Simulation summary

Calculations on SiGe [I2$_1$2$_1$2$_1$, orthorhombic] with optB88-vdW yield a calculated smallest direct gap of 0.764 eV.

With HSE06, we obtain for TaW2MoSi8 [Pmmm] a heat of formation of -0.4 eV per atom.

Calculations on intermetallic ZrSnNi$_4$ [F-43m, cubic] (at p = 2.5 GPa) with vdW-DF2 (remark: without LO-TO splitting) yield a highest optical phonon frequency at Γ of 308 cm^-1.

With PBEsol, we obtain for TaRhAl [Imma] a Debye temperature (elastic) of 394.8 K.

With MS-B86bl, we obtain for CsNa2As [R3m] (on the lattice of CsNa2P) a calculated smallest direct gap of 0.348 eV.

With PBEsol, we obtain for Ge$_3$Se [Cmcm, orthorhombic] a V/N of 20 A^3/atom.

Calculations on MoPt<sub>2</sub>Ru<sub>4</sub>Ta [I4/mmm, no. 139] with PBEsol yield an elastic tensor component C$_{33}$ of 474.0 GPa, an elastic tensor component C$_{44}$ of 246.1 GPa, a ν (Hill average) of 0.248, a v$_L$ (polycrystal) of 6.082 km s⁻¹, a shear sound speed (polycrystalline) of 3.519 km s⁻¹ and a Debye temperature (elastic) of 478.9 K.

With HSE06, we obtain for La2InSi2 [Immm] a calculated band gap E$_g$ of 0.0 eV.

Calculations on titanium tin oxide (TiSn$_3$O$_8$) [Immm, orthorhombic] with HSE12s yield a calculated band gap E$_g$ of 4.4 eV.

Calculations on α-GeS (uniaxially strained by -1.6% along [001]) with r²SCANh yield a calculated smallest direct gap of 1.801 eV. In experiments on unstrained GeS (Pnma), the smallest direct gap is 1.6 eV (single crystal, room-temperature absorption).

Calculations on niobium cobalt silicide (NbCoSi$_2$) [P4/nmm, tetragonal] with PBEsol yield a heat of formation of -0.6 eV per atom.

Calculations on Na$_3$TaSSe$_3$ [R3m, rhombohedral] with PBEsol (remark: doubtful) yield a directionally averaged hole effective mass (harmonic mean) of 3.938 m_e.

Calculations on Hf3Zn2In [P4/mmm] (-0.5% uniaxial strain along [001]) with HSE06 yield a calculated band gap E$_g$ of 0.0 eV.

Calculations on GeB [Iba2, orthorhombic] (in the GeC lattice) with r2SCAN yield a calculated band gap E$_g$ of 0.0 eV.

Calculations on intermetallic La$_2$RuPd [Fm-3m, cubic] with r2SCAN yield a V/N of 23 A^3/atom.

With HSE06, we obtain for ruthenium gallium germanide (Ru$_2$Ga$_2$Ge) [P-3m1, trigonal] a DOS near E$_F$ (about ±0.2 eV) of 0.392 states/eV per atom.